DFT results

Task: estimate the EAM (force field) result for the (010) surface of NiCu5 in C2/m (3.6 Å film).
Answer: E<sub>surf</sub> 1.64 J/m²

Q: What does LDA give for a sheet of 2H-MoTe2 in P63/mmc (3 layers)?
A: The electron affinity is 4.21 eV.
Experiment gives MoTe2 (P63/mmc) an electron affinity of 4.14 eV (film, 5.6 nm, UPS valence edge combined with the Tauc gap).